Simulation summary

Crystal  Symmetry  Theory  Result  measured
cryolite (Na3AlF6)  -  r2SCAN  shear modulus 32.2 GPa; Young's modulus 81.6 GPa; Poisson ratio 0.27; density 3.02 g/cm³; hydrostatic bulk modulus 58.0 GPa; universal anisotropy index 0.29  shear modulus 27 GPa (polycrystal, 99.5% dense, resonance frequency and static compression), Young's modulus 68 GPa (polycrystal, 99.5% dense, resonance frequency and static compression), Poisson's ratio 0.24 (polycrystal, 99.5% dense, resonance frequency), density 2900 kg/m³ (cryolite, 298 K)
lithium calcium iridium chloride (Li2CaIrCl8)  P-1  HSE06  sizes of the largest moments within atomic spheres (Ir) 0.56 μB  -
Cu3Cr4(PO4)6  P-1  r2SCAN+U  nearest neighbours (P–O) 1.49 Å; nearest neighbours (Cr–O) 1.89 Å; nearest neighbours (Cu–O) 1.91 Å  -
copper cadmium gallium sulfide (CuCd2GaS4)  Cm  r2SCAN  mean electron mass 0.16 electron masses  -